| Formula | Symmetry | Case | Method | Remark | Result | experiment |
|---|---|---|---|---|---|---|
| Hf1 N7 Nb4 Ta2 | Cm | - | PET-MAD-S 1.6 (machine-learned potential) | - | K<sub>0</sub> 258 GPa | - |
| O6 Pb1 Sn1 Sr2 | C2/m | - | HSE06@PBE | - | theoretical smallest direct gap 1.812 eV | - |
| cubic SrRuO<sub>3</sub> | Pm-3m | - | PBEsol | not the ground state | volume 12.0 Å^3/atom | SrRuO3 (Pnma): volume 12.08 Å³/atom (diffraction) |
| Ge1 Pb2 Sn1 | P3m1 | - | PBE | - | density of states within about 0.2 eV of the Fermi energy 0.600 states/eV per atom | - |
| Ge1 Se2 Sn1 | - | 2D slab, isotropic in-plane strain of +4% | revTPSS | - | CBM effective mass 0.23 m0 | - |
| C4 Nb4 Ta3 W1 | P3m1 | - | MACE-MPA-0 (machine-learned potential) | - | volume 13.8 Å^3/atom | - |
| rock salt MgO | - | at 4.5 gigapascals | PBE | - | orientationally averaged effective hole mass (harmonic average) 0.862 m0 | - |
| 2H-AlN | - | uniaxially strained by +1.6% along [0001] | PBE | - | average strain perpendicular to the loading direction -0.298 % | - |
| marcasite-type NiSb<sub>2</sub> | - | - | PBE | - | cell length a 5.221 angstrom; b-axis length 6.369 angstrom; c-axis lattice parameter 3.896 angstrom; density 7.748 g/cm^3; average nearest-neighbor distance 2.557 angstrom | a = 5.17, b = 6.31, c = 3.83 Å (on the paper's own axes), density 8 g/cm³ (nisbite, calculated from X-ray cell) |
| Be1 O2 Zn1 | P3m1 | uniaxially strained by -0.5% along [1-100] | PBE | - | low-frequency dielectric constant 10.2 | - |
| Al1 In1 N2 | Pmc2<sub>1</sub> | - | LAK | - | volume 13.1 Å^3/atom | - |
| wurtzite InSb | - | ε<sub>biax</sub> = -0.5% in the (11-20) plane | MACE-MPA-0 (machine-learned potential) | - | volume 35.9 Å^3/atom | unstrained InSb (F-43m): volume 33.85 Å³/atom (diffraction) |